Calculated properties

We ran LDA on ScPb2VO6 (Amm2) and found that its calculated bandgap is 1.80 eV.
When HfZr2SiO8 (C2/m) (-2% uniaxial strain parallel to [100]) is calculated with HSE06@PBE, the calculated bandgap is 4.47 eV.
We ran PBE0@PBE on Sr2HfZrO6 (Pmm2) (at 9 GPa) and found that its calculated bandgap is 6.20 eV.
When GaP is calculated with PBEsol, the calculated bandgap is 1.52 eV. Measurements on it find a band gap of 2.25 eV (zincblende, 300 K).
We ran PBEsol on Hf2Zr3Ti3Si8 (Pmm2) (at 6 GPa) and found that its calculated bandgap is 0.00 eV.
When TaNbC2 (P4/mmm) is calculated with LDA, the calculated bandgap is 0.00 eV.
When TiSiO4 (I-4) is calculated with PBE0, the calculated bandgap is 6.62 eV.
When wurtzite CdS (P63mc) (-1.2% biaxial strain in the (0001) plane) is calculated with TPSS, the calculated bandgap is 1.38 eV. Experiment gives unstrained CdS (P63mc) a band gap of 2.4 eV (295 K).
When CuAu-ordered GaAlN2 (biaxial ε_∥ = -2%, (001) plane) is calculated with HSE06@PBE, the calculated bandgap is 4.06 eV.
We ran HSE06 on Li2TaNbO6 (R-3) and found that its calculated bandgap is 4.30 eV.
We ran HSE06@PBE on MgZnO2 (Pmma) and found that its calculated bandgap is 3.28 eV. In the lab, Mg0.5Zn0.5O (alloy) shows a band gap of 4.5 eV (film).
When BNbO4 (Cmmm) is calculated with B3LYP, the calculated bandgap is 2.37 eV.
When Hf3ZrO8 (P-4m2) is calculated with GW (G0W0@PBE), the calculated bandgap is 6.08 eV.
When delafossite CuRhO2 (R-3m) is calculated with PBE, the calculated bandgap is 0.65 eV. When CuRhO2 (R-3m) is measured, the optical gap is 1.9 eV (roughly, at an unstated temperature, by diffuse reflectance, on a powder).
We ran HSE06@PBE on a 2D sheet of Ge2SiP3 (biaxial strain ε_∥ = +3%) and found that its calculated bandgap is 2.04 eV.
We ran HSE06@PBE on WSeTe (P-6m2) and found that its calculated bandgap is 1.13 eV.
We ran PBE on In3PAsSb (Imm2) (biaxial ε_∥ = +0.75%, (100) plane) and found that its calculated bandgap is 0.00 eV.
When Sn2OF2 (C2/m) is calculated with HSE06@PBE, the calculated bandgap is 3.23 eV.
We ran r2SCAN on InGaO3 (P63/mmc) (+1.6% biaxial strain in the (0001) plane) and found that its calculated bandgap is 2.07 eV. In experiments on unstrained InGaO3 (β-Ga2O3 type, C2/m), the band gap is 3.3 eV (approximate).
When Ga2AlPSb2 (P3m1) (biaxial ε_∥ = +1.5%, (0001) plane) is calculated with r2SCAN+rVV10, the calculated bandgap is 0.00 eV.
We ran GLLB-SC on CdSnF6 (R-3) and found that its calculated bandgap is 7.27 eV.
When Sc3GaN4 (R-3m) (at the lattice parameters of Sc3InN4) is calculated with LDA, the calculated bandgap is 0.49 eV.
When double perovskite Ba2YNbO6 (biaxial ε_∥ = -1%, (111) plane) is calculated with HSE06@PBE, the calculated bandgap is 4.88 eV. Experiment gives unstrained Ba2YNbO6 (Fm-3m) a band gap of 3.8 eV (powder, diffuse reflectance).
When Zr3Hf2O10 (I4/mmm) (pressure: 1.5 GPa) is calculated with r2SCAN, the calculated bandgap is 3.89 eV.
When Ti2CN (R-3m) (+2.25% biaxial strain in the (0001) plane, other dimensions held) is calculated with PBEsol, the calculated bandgap is 0.00 eV.
We ran LDA on YInN2 (R-3m) and found that its calculated bandgap is 1.43 eV.
When InNbO4 (Cmmm) (biaxial ε_∥ = +1.2%, (010) plane) is calculated with HSE06@PBE, the calculated bandgap is 3.98 eV.
When LaAlO3 (I4/mcm) is calculated with vdW-DF, the calculated bandgap is 3.64 eV. Experiment gives LaAlO3 (perovskite, R-3c) a band gap of 5.6 eV.
When Ga5PAs4 (I-4m2) is calculated with PBE, the calculated bandgap is 0.40 eV. As measured, GaP0.2As0.8 (alloy, F-43m) has a band gap of 1.65 eV (300 K, direct, electroreflectance).
When antifluorite Li2Se (Fm-3m) (+1.5% biaxial strain in the (110) plane, other dimensions held) is calculated with PBEsol, the calculated bandgap is 2.79 eV.
When Ti2NbTa2C5 (R3m) (biaxial ε_∥ = -1.5%, (0001) plane) is calculated with PBE, the calculated bandgap is 0.00 eV.
We ran GW (G0W0@PBEsol) on Ba2AlNbO6 (Fm-3m) and found that its calculated bandgap is 4.63 eV.